At the r2SCAN level, Na3SbS3 in No. 198 shows a G-modulus of 13.0 GPa, an elastic modulus (E) of 33.3 GPa, a transverse contraction ratio of 0.28, a mass density of 2.93 g/cc, a bulk modulus (K) of 25.1 GPa and a universal elastic anisotropy index of 0.00. According to r2SCAN, V2MgO6 in No. 38 has a G-modulus of 21.0 GPa, an elastic modulus (E) of 57.1 GPa, a transverse contraction ratio of 0.36, a mass density of 2.77 g/cc, a bulk modulus (K) of 63.3 GPa and a universal elastic anisotropy index of 6.3. According to r2SCAN, Sn2Sc6O in No. 225 has a G-modulus of 46.0 GPa, an elastic modulus (E) of 117 GPa, a transverse contraction ratio of 0.27, a mass density of 4.84 g/cc, a bulk modulus (K) of 85.1 GPa and a universal elastic anisotropy index of 0.86. According to r2SCAN, triclinic Gd2Si2O7 has a G-modulus of 51.5 GPa, an elastic modulus (E) of 137 GPa, a transverse contraction ratio of 0.33, a mass density of 5.91 g/cc, a bulk modulus (K) of 135 GPa and a universal elastic anisotropy index of 1.2. In experiments on Gd2Si2O7 (P-1), the density is 5820 kg/m³ (293 K). At the r2SCAN+rVV10 level, Ba6As3O2 in No. 139 shows a G-modulus of 16.5 GPa, an elastic modulus (E) of 43.7 GPa, a transverse contraction ratio of 0.32, a mass density of 5.10 g/cc, a bulk modulus (K) of 41.4 GPa and a universal elastic anisotropy index of 0.53. At the r2SCAN level, VSc2C3 in No. 55 shows a G-modulus of 127 GPa, an elastic modulus (E) of 311 GPa, a transverse contraction ratio of 0.23, a mass density of 4.29 g/cc, a bulk modulus (K) of 189 GPa and a universal elastic anisotropy index of 0.12. According to r2SCAN, Zn2PtMg in No. 139 has a G-modulus of 52.3 GPa, an elastic modulus (E) of 138 GPa, a transverse contraction ratio of 0.32, a mass density of 9.90 g/cc, a bulk modulus (K) of 125 GPa and a universal elastic anisotropy index of 2.4. According to r2SCAN, AlSc2Si2 in No. 71 has a G-modulus of 71.5 GPa, an elastic modulus (E) of 175 GPa, a transverse contraction ratio of 0.23, a mass density of 3.29 g/cc, a bulk modulus (K) of 106 GPa and a universal elastic anisotropy index of 0.24. According to r2SCAN, IrRhMn2Ti2Si2 in No. 115 has a G-modulus of 135 GPa, an elastic modulus (E) of 344 GPa, a transverse contraction ratio of 0.27, a mass density of 9.15 g/cc, a bulk modulus (K) of 249 GPa and a universal elastic anisotropy index of 0.02. At the r2SCAN+U level, cubic SrVO3 in Pm-3m shows a G-modulus of 102 GPa, an elastic modulus (E) of 260 GPa, a transverse contraction ratio of 0.28, a mass density of 5.45 g/cc, a bulk modulus (K) of 193 GPa and a universal elastic anisotropy index of 0.13. Measurements on it find a shear modulus of 90 GPa and a Young's modulus of 224 GPa. According to r2SCAN, HfV2O7 in Pa-3 has a G-modulus of 34.1 GPa, an elastic modulus (E) of 89.4 GPa, a transverse contraction ratio of 0.31, a mass density of 3.73 g/cc, a bulk modulus (K) of 78.6 GPa and a universal elastic anisotropy index of 0.29. Experimentally, HfV2O7 (Pa-3) has a Young's modulus of 73 GPa (film, nanoindentation). According to r2SCAN, AlZn2Hf2 in No. 65 has a G-modulus of 76.0 GPa, an elastic modulus (E) of 189 GPa, a transverse contraction ratio of 0.24, a mass density of 9.91 g/cc, a bulk modulus (K) of 122 GPa and a universal elastic anisotropy index of 0.27. At the r2SCAN level, UEu2K4Ge4O16 in No. 2 shows a G-modulus of 33.9 GPa, an elastic modulus (E) of 86.9 GPa, a transverse contraction ratio of 0.28, a mass density of 4.67 g/cc, a bulk modulus (K) of 65.0 GPa and a universal elastic anisotropy index of 0.26. According to r2SCAN, In4ScCaO8 in No. 160 has a G-modulus of 42.0 GPa, an elastic modulus (E) of 114 GPa, a transverse contraction ratio of 0.36, a mass density of 5.67 g/cc, a bulk modulus (K) of 139 GPa and a universal elastic anisotropy index of 0.39. According to r2SCAN+U, Co3(AsO4)2 in P21/c has a G-modulus of 57.2 GPa, an elastic modulus (E) of 149 GPa, a transverse contraction ratio of 0.30, a mass density of 5.16 g/cc, a bulk modulus (K) of 123 GPa and a universal elastic anisotropy index of 0.06. Experimentally, it has a density of 5.2 g/cm³ (single crystal, X-ray density, X-ray diffraction). According to r2SCAN, Ti3Mg2O8 in No. 12 has a G-modulus of 45.3 GPa, an elastic modulus (E) of 124 GPa, a transverse contraction ratio of 0.37, a mass density of 3.77 g/cc, a bulk modulus (K) of 153 GPa and a universal elastic anisotropy index of 9.1. According to r2SCAN, CuPtRhTi in No. 47 has a G-modulus of 103 GPa, an elastic modulus (E) of 267 GPa, a transverse contraction ratio of 0.30, a mass density of 12.3 g/cc, a bulk modulus (K) of 225 GPa and a universal elastic anisotropy index of 0.47. At the r2SCAN level, GaIn11Ba in No. 12 shows a G-modulus of 7.5 GPa, an elastic modulus (E) of 21.2 GPa, a transverse contraction ratio of 0.41, a mass density of 6.82 g/cc, a bulk modulus (K) of 37.3 GPa and a universal elastic anisotropy index of 0.68. According to r2SCAN, Ir2NiSc4 in No. 166 has a G-modulus of 50.4 GPa, an elastic modulus (E) of 133 GPa, a transverse contraction ratio of 0.32, a mass density of 8.08 g/cc, a bulk modulus (K) of 126 GPa and a universal elastic anisotropy index of 0.44. According to r2SCAN, AgPt2Sr5 in No. 140 has a G-modulus of 12.9 GPa, an elastic modulus (E) of 34.0 GPa, a transverse contraction ratio of 0.32, a mass density of 6.01 g/cc, a bulk modulus (K) of 31.3 GPa and a universal elastic anisotropy index of 0.31. According to r2SCAN+rVV10, C6H10MnN8O in P-1 has a G-modulus of 9.3 GPa, an elastic modulus (E) of 23.9 GPa, a transverse contraction ratio of 0.29, a mass density of 1.76 g/cc, a bulk modulus (K) of 18.3 GPa and a universal elastic anisotropy index of 2.1. According to r2SCAN+U, clinopyroxene CrNaGe2O6 has a G-modulus of 55.8 GPa, an elastic modulus (E) of 141 GPa, a transverse contraction ratio of 0.26, a mass density of 4.59 g/cc, a bulk modulus (K) of 91.8 GPa and a universal elastic anisotropy index of 1.3. At the r2SCAN level, matlockite (PbClF) in P4/nmm shows a G-modulus of 21.0 GPa, an elastic modulus (E) of 55.9 GPa, a transverse contraction ratio of 0.33, a mass density of 7.09 g/cc, a bulk modulus (K) of 53.6 GPa and a universal elastic anisotropy index of 0.34. In the lab, PbClF (P4/nmm) shows a density of 7.12 g/cm³ (matlockite, microbalance). According to r2SCAN+U, VAl4O7 in No. 63 has a G-modulus of 58.6 GPa, an elastic modulus (E) of 153 GPa, a transverse contraction ratio of 0.31, a mass density of 3.27 g/cc, a bulk modulus (K) of 126 GPa and a universal elastic anisotropy index of 0.41.